TaW5Ti (Fmm2, no. 42) by GAM -> average volume per atom 16.2 A^3/atom
Sc6S2OSe6 (Imm2, no. 44) by r2SCAN -> formation energy from the elements -1.88 eV/atom
C2H9N4O4P (Cc, no. 9) by HSE06+BSE -> ground-state direct-exciton binding energy 2.760 eV, photon energy of the first optically allowed exciton resonance 5.030 eV, n(589 nm) with excitonic effects 1.701
MgLa2SiO6 (R-3, no. 148), ε_biax = -3.6% in the (0001) plane, all other strains zero by PBEsol0 -> computed min. direct gap 5.898 eV
K3VTe4 (I-43m, no. 217) by r2SCAN -> average volume per atom 38.1 A^3/atom
SrVAlS4 (P4/nbm, no. 125) by r2SCAN -> average volume per atom 24.1 A^3/atom
BaCuAg2In (I4mm, no. 107), uniaxial [001] strain of +3% by PBEsol -> density of states N(E) averaged over approximately EF ± 0.2 eV 0.520 states/eV per atom, total energy per atom referenced to zero strain 1.891 meV atom⁻¹, uniaxial stress (tension positive) 0.771 GPa
zinc aluminum selenide (R-3m, no. 166), ε_biax = +1% in the (0001) plane by DD-r2SCANH -> computed VBM–CBM gap 2.37 eV; vs experiment: unstrained ZnAl2Se4 (I-4): band gap 3.52 eV (13 K, optical energy gap)
NbPt3 (Pm-3m, no. 221), uniaxial [001] strain of -0.75% by SOGGA -> density of states N(E) averaged over approximately EF ± 0.2 eV 1.320 states/eV per atom, average Fermi velocity 2.581 10⁵ m/s, total energy per atom referenced to zero strain 0.618 meV atom⁻¹, uniaxial stress (tension positive) -1.681 GPa
SrInAlS4 (P4/nbm, no. 125) by G0W0+BSE -> n(589 nm) with excitonic effects 2.304
VSiC2 (P3m1, no. 156) by PBEsol -> density of states N(E) averaged over approximately EF ± 0.4 eV 0.376 states/eV per atom
CoCu2AuIn2 (P-4m2) by LDA (remark: doubtful: it includes the strain energy of another functional's geometry) -> formation energy from the elements 0.06 eV/atom